DFT results

Formula & Symmetry & Case & Theory & Remark & Formation energy [eV/atom] & expt. \\
\hline
Mn6GaSn & P4/mmm & - & SOGGA & not the ground state; doubtful & 0.0 & - \\
Pt1 Ta2 & I4/mcm & - & LDA & doubtful: it includes the strain energy of another functional's geometry & -0.4 & - \\
Ge3Si3C8 & R3m & - & MACE-MPA-0 (machine-learned potential) & - & 0.4 & - \\
Se5 Sn6 Te1 & P$\bar{3}$m1 & - & PET-OMAD-S (machine-learned potential) & - & -0.4 & - \\
Cl3 V1 & C2/m & - & HSE06+D3(BJ) & doubtful: it includes the strain energy of another functional's geometry & -1.7 & Cl3 V1 (R-3): formation enthalpy = -573 kJ/mol (298 K) \\
Nb1 Ru2 Ta3 & P$\bar{1}$ & - & HSE06 & doubtful: it includes the strain energy of another functional's geometry & -0.4 & - \\
Ni3 S1 Se1 Tl2 & R3m & - & BEEF-vdW & - & -0.2 & - \\
Ba2ZnGa & Imm2 & - & PBEsol & - & -0.3 & - \\
Cd2 Hg1 Pb1 Se4 & Aem2 & - & r2SCAN & - & -0.5 & - \\
ScPtCuAl & F-43m & - & r2SCAN+D3(BJ)-ATM & - & -0.9 & - \\
In2 S1 Se2 & R3m & - & LDA & doubtful: it includes the strain energy of another functional's geometry & -0.6 & - \\
Al1 Ga1 Ni3 W1 & P4mm & - & PET-OMat-S (machine-learned potential) & - & -0.3 & - \\
Ag2 Al5 Co1 Cu2 & Cm & - & PET-OMat-S (machine-learned potential) & - & -0.2 & - \\
ZrCrRh2 & Pmmm & - & PET-OMat-S (machine-learned potential) & - & -0.4 & - \\
NiHf & R-3m & - & PBEsol & - & -0.2 & NiHf (Cmcm): formation enthalpy = -96.7 kJ/mol (by direct synthesis calorimetry) \\
MnCo2Fe9 & P4/mmm & - & r2SCAN & doubtful: it relaxed to a cell whose proportions differ from the given one's by over 8% & 0.1 & - \\
FePtAl2 & P4/mmm & - & RPA@PBEsol & doubtful: it includes the strain energy of another functional's geometry & -0.7 & - \\
Pt1 Si1 Zn2 & P6$_3$/mmc & - & LDA & doubtful: it includes the strain energy of another functional's geometry & -0.3 & - \\
Cs1 In1 S2 & R$\bar{3}$m & - & LAK & - & -1.2 & - \\
Al4 Cu2 Ir1 & Cmmm & - & LDA & - & -0.5 & - \\
CdLi5 & P-62m & - & PBEsol & - & -0.1 & - \\
Fe1 Ni1 Pd1 & Amm2 & - & PBEsol & - & 0.0 & - \\
Cl6 Cs1 Ta1 & F$\bar{4}$3m & - & PBEsol & - & -1.6 & Cl6 Cs1 Ta1 (phase not stated): formation enthalpy = -1410 kJ/mol (single crystal, 298 K) \\
Co1 Ni4 Pt3 & P4/mmm & - & r2SCAN & - & -0.1 & - \\
SnGe3Si6 & Imm2 & - & SCAN & doubtful: it includes the strain energy of another functional's geometry & 0.1 & - \\
Mn2 P2 Ti1 & I4/mmm & - & r2SCAN & - & -0.6 & - \\
Al1 C2 Nb4 Ru1 & P$\bar{6}$m2 & - & MS1 & - & -0.5 & - \\
B4 Co3 Fe1 & Pm & - & OFR2 & doubtful: it includes the strain energy of another functional's geometry & -0.4 & - \\
Bi2 Ge2 Te5 & Cm & - & MACE-MPA-0 (machine-learned potential) & - & -0.1 & Bi2 Ge2 Te5 (P-3m1): formation enthalpy = -210 kJ/mol (powder, 298 K, EMF of concentration cells) \\
As2 Ga1 In4 P3 & Imm2 & - & r2SCAN & - & -0.4 & - \\
Al1 Nb2 Ti1 & P4$_2$/mmc & - & PET-OMat-S (machine-learned potential) & - & -0.2 & - \\
Ni3In & P63/mmc & spins ferromagnetic & r2SCAN & doubtful: it includes the strain energy of another functional's geometry & -0.1 & Ni3In (P63/mmc): formation enthalpy = -47.1 kJ/mol (at 298 K) \\